## TiSnPb2O6 (#123)
PBE results
volume per atom: 13.4 Å3/atom

## Al2Fe2MnO7 (#9)
PBE+U results
volume per atom: 13.2 Å3/atom

## GeSc4Te7 (#164), (0001) plane strained biaxially by +0.8%
rev-vdW-DF2 results
volume per atom: 29.5 Å3/atom

## Si3Ge5 (#8), (001) plane strained biaxially by +0.5%
r2SCAN results
volume per atom: 21.8 Å3/atom

## Tl2As2SnS6 (#147), uniaxial strain ∥ [0001]: +0.5%
MACE-MPA-0 (machine-learned potential) results
volume per atom: 27.3 Å3/atom
experimental value: unstrained Tl2As2SnS6 (P-3): volume = 25.17 Å³/atom (diffraction)

## AlB2P2As (#44), uniaxial strain ∥ [010]: -3%
PET-OMAD-S (machine-learned potential) results
volume per atom: 14.5 Å3/atom

## Ti3Hf3C4 (#156)
MACE-MPA-0 (machine-learned potential) results
volume per atom: 14.0 Å3/atom

## TaNbP2 (Imm2), -3% biaxial strain in the (010) plane
r2SCAN results
volume per atom: 15.3 Å3/atom

## β-germanium nitride (#176)
MACE-MPA-0 (machine-learned potential) results
volume per atom: 12.7 Å3/atom

## silicon disulfide (#205)
PBEsol results
volume per atom: 15.4 Å3/atom
experimental value: SiS2 (I-42d): volume = 21.34 Å³/atom (diffraction)

## NbTa3N4 (#12)
PET-OMat-S (machine-learned potential) results
volume per atom: 10.8 Å3/atom

## AlCuAg2 (#156)
PBE results
volume per atom: 15.9 Å3/atom

## Sc2In (P63/mmc), -0.5% biaxial strain in the (11-20) plane
PBE results
volume per atom: 23.1 Å3/atom

## TiW4 (#166)
PET-OMAD-S (machine-learned potential) results
volume per atom: 15.6 Å3/atom

## GeSbSe (#52), (001) plane strained biaxially by -0.75%
PET-OMAD-S+D3(BJ) (machine-learned potential) results
volume per atom: 26.5 Å3/atom

## Ta3W2Al5 (P4/mmm)
LDA results
volume per atom: 15.6 Å3/atom